Simulation summary

Ba2HfS4 (I4/mmm) / r2SCANh / calculated direct gap E_g^dir: 1.87 eV / density ρ: 5.00 g/cm³ / energy relative to the most stable decomposition products: -2 meV/atom
Cl2NbS2 (C2/m) / DFT-HSE06 / calculated direct gap E_g^dir: 2.43 eV
Mn2O6Te (P312) / r2SCAN+U / calculated direct gap E_g^dir: 1.54 eV
La4NaNiO8 (C2/m) / r2SCAN+U / calculated direct gap E_g^dir: 2.25 eV
AsCsO6Te (P6_322) / DFT-HSE06 / calculated direct gap E_g^dir: 5.08 eV
PbGaB2O5F (Pmn21) / DFT-PBE / calculated direct gap E_g^dir: 3.44 eV
ordered Mg0.75Cd0.25S (Pmn2_1) / DFT-HSE06 / calculated direct gap E_g^dir: 3.86 eV / density ρ: 2.79 g/cm³ / energy relative to the most stable decomposition products: 10 meV/atom
Ca2Ir2K2O9 (C2) / DFT-r2SCAN / calculated direct gap E_g^dir: 0.73 eV
CsCuSe4Sm2 (Cmcm) / DFT-r2SCAN (remark: 4f levels left out) / calculated direct gap E_g^dir: 1.17 eV
Ag2Cl6Hf (P-31c) / DFT-HSE06 / calculated direct gap E_g^dir: 3.92 eV
C3IrN3Sr3 (P6_3/m) / DFT-HSE06 / calculated direct gap E_g^dir: 1.95 eV
V2O3F (Imma) / r2SCAN+U+rVV10 / calculated direct gap E_g^dir: 0.48 eV
BeIn2Te4 (I-4) / DFT-HSE06 / calculated direct gap E_g^dir: 1.62 eV
Ba2PCl (R-3m) / DFT-HSE06 / calculated direct gap E_g^dir: 1.83 eV
Sr7S2Br10 (Pm) / DFT-r2SCAN / calculated direct gap E_g^dir: 3.40 eV
Au3KP2Rb2 (R-3m) / DFT-HSE06 / calculated direct gap E_g^dir: 1.83 eV
Cu5I13Ti2 (P1) / DFT-HSE06 / calculated direct gap E_g^dir: 1.11 eV
ILaO (P4/nmm) / HSE06+D3 / calculated direct gap E_g^dir: 4.41 eV / calculated fundamental gap including spin–orbit effects: 4.05 eV / density ρ: 6.33 g/cm³ / energy relative to the most stable decomposition products: -182 meV/atom; vs measured: band gap = 4.82 eV (powder, diffuse reflectance), optical gap = 4.82 eV (powder, diffuse reflectance edge)
Bi3Cs3Mg2Zn (Pmmn) / DFT-HSE06 / calculated direct gap E_g^dir: 0.71 eV
BiF6Rb (R-3) / PBE0 / calculated direct gap E_g^dir: 6.36 eV / density ρ: 4.61 g/cm³
CuS2Y (R-3m) / DFT-HSE06 / calculated direct gap E_g^dir: 2.79 eV
CoFe3Se4 (P-42m) / DFT-HSE06 / calculated direct gap E_g^dir: 1.74 eV
Br6CaCs2Sr (P2_1/c) / DFT-HSE06 / calculated direct gap E_g^dir: 5.88 eV
LaScSe3 (Pnma) / r2SCANh / calculated direct gap E_g^dir: 0.71 eV / density ρ: 5.67 g/cm³ / energy relative to the most stable decomposition products: 32 meV/atom
BiCu2In3Te4 (I-4m2) / DFT-HSE06 / calculated direct gap E_g^dir: 0.31 eV / density ρ: 6.15 g/cm³ / energy relative to the most stable decomposition products: 15 meV/atom
Tl2Hg3S4 (P3m1) / r2SCAN+rVV10 / calculated direct gap E_g^dir: 0.54 eV
Cl3CsSn (R3m) / DFT-r2SCAN / calculated direct gap E_g^dir: 1.95 eV; vs measured: Cl3CsSn (cubic perovskite, Pm-3m): band gap = 2.83 eV (powder, 300 K, UV-visible diffuse reflectance)
CaGa2O4 (Fd-3m) / r2SCAN+rVV10 / calculated direct gap E_g^dir: 3.59 eV
Cl6PdSe2 (P-1) / DFT-HSE06 / calculated direct gap E_g^dir: 2.93 eV
CsCuF6 (R-3m) / DFT-HSE06 / calculated direct gap E_g^dir: 2.95 eV / density ρ: 3.43 g/cm³
BaClInO2 (P6_3/mmc) / DFT-r2SCAN / calculated direct gap E_g^dir: 2.62 eV
FeZrF6 (P-1) / r2SCAN+U / calculated direct gap E_g^dir: 3.27 eV